DFT results

Task: estimate the PET-MAD-S 1.6 (machine-learned potential) result for Nb₂TaC₃ (space group #155) (-1.5% uniaxial deformation along [0001]).
Answer: total energy per atom referenced to zero strain 5.274 meV atom⁻¹ and longitudinal stress in uniaxial tension (+) or compression (−) -9.585 GPa

Q: What does GGA-PBEsol give for wurtzite SiGe (+1.2% uniaxial deformation along [112̄0])?
A: The lattice parameter a is 3.903 Å, the c-axis lattice parameter is 6.434 Å, the crystal density is 3.913 g cm⁻³, the mean nearest-neighbour distance is 2.394 Å, the shortest bond length from Si to its first coordination sphere is 2.394 Å and the longest Si–neighbour distance in the first coordination sphere is 2.412 Å.

Q: What does GGA-PBE give for Zn₃MgS₂Se₂ (space group #156)?
A: The lattice parameter a is 3.989 Å, the c-axis lattice parameter is 13.12 Å, the crystal density is 4.066 g cm⁻³, the mean nearest-neighbour distance is 2.427 Å, the shortest bond length from Se to its first coordination sphere is 2.461 Å and the longest Se–neighbour distance in the first coordination sphere is 2.517 Å.

Q: What does GGA-PBE give for Cu2GaAlO4 (space group P-3m1)?
A: The enthalpy of formation is -1.67 eV per atom.

Task: estimate the GGA-PBEsol result for γ′-GaNi₃.
Answer: lowest zone-center optical phonon frequency (negative if imaginary) 180.8 cm⁻¹

Q: What does PBE+D3 give for ZnHgTe₂ (space group #156)?
A: The calculated bandgap is 0.00 eV.

Q: What does PBE+U give for Mg4Co2O7 (space group Cmc21)?
A: The lattice parameter a is 12.03 Å, the b-axis length is 5.299 Å and the c-axis lattice parameter is 8.420 Å.

Task: estimate the PBE+D3(BJ) result for W₄S₅Se₃ (space group #6) (Pm-type order, 54% pairs of dissimilar atoms).
Answer: enthalpy of formation -0.81 eV per atom

Q: What does GGA-PBEsol give for AlGa₂In₃As₆ (space group #156)?
A: The cell volume per atom is 25.4 Å3/atom.

Task: estimate the MACE-MPA-0 (machine-learned potential) result for a nanosheet of MoSSe (remark: without LO-TO splitting).
Answer: top zone-centre optical mode 410 cm⁻¹

Q: What does HSE06@PBE give for ZrHf₃Se₈ (space group #10) (-0.75% (100) biaxial strain) (remark: doubtful: the step to a band edge, which was taken from another method's bands, may not hold here)?
A: The calculated direct gap Eg,dir is 1.110 eV.

Q: What does r²SCAN give for IrMoO5 (space group Amm2) (+0.8% biaxial strain in the (001) plane)?
A: The density of electronic states g(E) within roughly 0.2 eV on either side of the Fermi level is 0.251 states/eV per atom.

Task: estimate the GGA-PBEsol result for InScN₂ (space group #166) (+1.2% (0001) biaxial strain).
Answer: lowest zone-center optical phonon frequency (negative if imaginary) 128.4 cm⁻¹

Task: estimate the GGA-PBE result for zinc-blende ZnTe (+3% [110] uniaxial strain, lateral dimensions fixed) (remark: without LO-TO splitting).
Answer: top zone-centre optical mode 163 cm⁻¹
As measured, unstrained ZnTe (zinc blende, F-43m) has a highest zone-centre phonon of 177 cm⁻¹ (single crystal, 300 K, off-resonance Raman).

Task: estimate the HSE result for calcium titanate (CaTiO₃) (space group #99).
Answer: calculated direct gap Eg,dir 4.479 eV
Measurements on CaTiO3 (orthorhombic perovskite, Pnma) find a smallest direct gap of 3.5 eV (Gamma-Gamma, approximate).

Task: estimate the GGA-PBE result for WCoP (space group #62).
Answer: longest Co–neighbour distance in the first coordination sphere 2.339 Å

Task: estimate the GFN1-xTB (tight binding) result for Al₄P₃N (space group #38).
Answer: Debye temperature (elastic) 474.2 K

Q: What does LDA give for HfSi3O8 (space group C2/m)?
A: The crystal density is 6.192 g cm⁻³, the mean nearest-neighbour distance is 1.797 Å, the lattice parameter a is 8.502 Å, the b-axis length is 5.708 Å, the c-axis lattice parameter is 4.322 Å and the β angle of the conventional unit cell is 92.27 °.

Q: What does MACE-MPA-0 (machine-learned potential) give for Pb2FeTaO6 (space group P4/mmm) (+2% biaxial strain in the (100) plane, other dimensions held)?
A: The total energy per atom referenced to zero strain is 11.75 meV atom⁻¹ and the ⟨σ∥⟩ (tension positive) is 6.738 GPa.

Task: estimate the BLYP result for AlGaN₂ (space group #156) (P3m1-type order, 17% pairs of dissimilar atoms) (remark: doubtful: it includes the strain energy of another functional's geometry).
Answer: relative energy taking the P3m1 atomic ordering with 33% unlike-species pairs as zero 0.379 meV atom⁻¹

Q: What does GGA-PBE give for TiHfY₂O₇ (space group #8)?
A: The lattice parameter a is 26.04 Å, the b-axis length is 3.734 Å, the c-axis lattice parameter is 5.876 Å, the crystal density is 6.019 g cm⁻³, the mean nearest-neighbour distance is 1.995 Å and the β angle of the conventional unit cell is 94.37 °.

Task: estimate the LDA result for Mo₃WN₂ (space group #44).
Answer: density of electronic states g(E) within roughly 0.4 eV on either side of the Fermi level 0.573 states/eV per atom and configurational energy (Pmm2 ordering taken as zero) -5.510 meV atom⁻¹

Task: estimate the PET-OMat-S+D3(BJ) (machine-learned potential) result for Al₅Sb₄Bi (space group #160).
Answer: Hill shear modulus 27.21 GPa, Hill-averaged Young's modulus 69.43 GPa, C11 93.23 GPa, C12 33.87 GPa, C13 27.76 GPa and C33 99.91 GPa

Q: What does GFN1-xTB (tight binding) give for w-boron nitride (space group #186) (-2.25% (0001) biaxial strain)?
A: The calculated bandgap is 9.18 eV.
When unstrained BN (h-BN, P63/mmc) is measured, the band gap is 5.9 eV (approximate).

Q: What does GGA-PBE give for 21R-silicon carbide (+1.5% uniaxial deformation along [11̄00])?
A: The calculated bandgap is 1.73 eV.
In experiments on unstrained SiC (21R, R3m), the band gap is 2.86 eV (exciton energy gap, at 4.2 or 6 K).

Task: estimate the r²SCAN result for Ga₂Sc₃N₅ (space group #139) (remark: doubtful: it includes the strain energy of another functional's geometry).
Answer: enthalpy of formation -1.39 eV per atom

Task: estimate the PBE+D3(BJ) result for Pt₃TaSe₈ (space group #10) (+2.4% (100) biaxial strain).
Answer: cell volume per atom 21.3 Å3/atom

Q: What does LDA (VWN) give for PtPdSTe (space group R3m)?
A: The density of electronic states g(E) within roughly 0.2 eV on either side of the Fermi level is 0.557 states/eV per atom and the average electron speed at the Fermi level is 5.574 10⁵ m/s.

Q: What does GGA-PBE give for AlInSc₂N₄ (space group #10) ((010)-plane biaxial strain: -3%, cell clamped out of plane)?
A: The total energy per atom referenced to zero strain is 34.25 meV atom⁻¹ and the ⟨σ∥⟩ (tension positive) is -17.13 GPa.

Q: What does PW91 give for rock-salt hafnium nitride (space group #225) (remark: without LO-TO splitting)?
A: The top zone-centre optical mode is 464 cm⁻¹.

Task: estimate the CHGNet 0.3.0 (machine-learned potential) result for WTi₂Ta₃N₆ (space group #143) (+2.4% (0001) biaxial strain).
Answer: total energy per atom referenced to zero strain 14.07 meV atom⁻¹ and ⟨σ∥⟩ (tension positive) 6.074 GPa

Q: What does GGA-PBE give for Zn₃Mg₄O₇ (space group #166) (R3̄m-type order, 14% pairs of dissimilar atoms)?
A: The cell volume per atom is 9.9 Å3/atom.